First-principles data

cubic Hf2Zr3Nb3N8 (Im-3m, cubic) | DFT (r2SCAN) | bulk modulus: 289 GPa
YTcN2 (Pnma) | DFT (r2SCAN) | bulk modulus: 228 GPa
tetragonal Re16Al16Si15As (P4mm, tetragonal) | DFT (r2SCAN) | bulk modulus: 222 GPa
Cd2Si2SbAs3 (Pc) | r2SCAN+rVV10 | bulk modulus: 65 GPa
cubic ScPtAs (F-43m, cubic) | DFT (r2SCAN) | bulk modulus: 130 GPa
triclinic Bi7O8(SO4)3 (P1, triclinic) | DFT (r2SCAN) | bulk modulus: 101 GPa
pseudowollastonite-type strontium germanate | r2SCAN+rVV10 | bulk modulus: 74 GPa [observed: SrGeO3 (Pm-3m): bulk modulus = 194 GPa (powder X-ray diffraction in a diamond anvil cell)]
monoclinic ZrWTeO8 (P2, monoclinic) | DFT (r2SCAN) | bulk modulus: 104 GPa
cubic NiCu3 (Pm-3m, cubic) | DFT (r2SCAN) | bulk modulus: 179 GPa
orthorhombic Pd13Be11Zn2 (Cmmm, orthorhombic) | DFT (PBEsol) | bulk modulus: 184 GPa
trigonal Sc3HfN (P-3m1, trigonal) | DFT (r2SCAN) | bulk modulus: 92 GPa
trigonal ZnGaIO6 (P321, trigonal) | r2SCAN+rVV10 | bulk modulus: 176 GPa
trigonal Ni4GeO6 (P-3m1, trigonal) | r2SCAN+U | bulk modulus: 193 GPa
orthorhombic Ti2NbMo2ReRu (Pnma, orthorhombic) | DFT (r2SCAN) | bulk modulus: 234 GPa
monoclinic Cu2HgSnSe2S2 (C2, monoclinic) | r2SCAN+rVV10 | bulk modulus: 69 GPa
Hf2Co3Ga (P63/mmc) | DFT (r2SCAN) | bulk modulus: 154 GPa
MnFeSi2N4 (Pc) | DFT (r2SCAN) | bulk modulus: 199 GPa
hexagonal Nd3Ni7B2 (P6_3/mmc, hexagonal) | DFT (r2SCAN) | bulk modulus: 135 GPa
monoclinic TiRe2FeAl2 (C2/m, monoclinic) | DFT (r2SCAN) | bulk modulus: 193 GPa
Ti2WNi (Fm-3m) | DFT (PBEsol) | bulk modulus: 191 GPa
orthorhombic Y3Cu5 (Cmcm, orthorhombic) | DFT (r2SCAN) | bulk modulus: 77 GPa
orthorhombic NaLi2Mg6Ga3Te12 (Pmn2_1, orthorhombic) | r2SCAN+rVV10 | bulk modulus: 33 GPa
monoclinic BiSb7Te12 (C2/m, monoclinic) | r2SCAN+rVV10 | bulk modulus: 31 GPa
2H-niobium ditelluride | r2SCAN+rVV10 | bulk modulus: 33 GPa
orthorhombic NaMo3Se3 (Pnma, orthorhombic) | r2SCAN+rVV10 | bulk modulus: 43 GPa
tetragonal KSc(C2O4)2·4H2O (I4_1/a, tetragonal) | DFT (r2SCAN) | bulk modulus: 40 GPa
hexagonal Zr3Mo2N6 (P-6m2, hexagonal) | DFT (r2SCAN) | bulk modulus: 284 GPa
YZrRe3Os (P63mc) | DFT (r2SCAN) | bulk modulus: 241 GPa
cubic MgNi3N (Pm-3m, cubic) | DFT (r2SCAN) | bulk modulus: 189 GPa
ScZr3C4 (Pm-3m) | DFT (r2SCAN) | bulk modulus: 213 GPa
hexagonal HfZrAs2 (P-6m2, hexagonal) | DFT (r2SCAN) | bulk modulus: 130 GPa
cubic Ni(IO3)2 (nickel(II) iodate) (Pa-3, cubic) | r2SCAN+U | bulk modulus: 35 GPa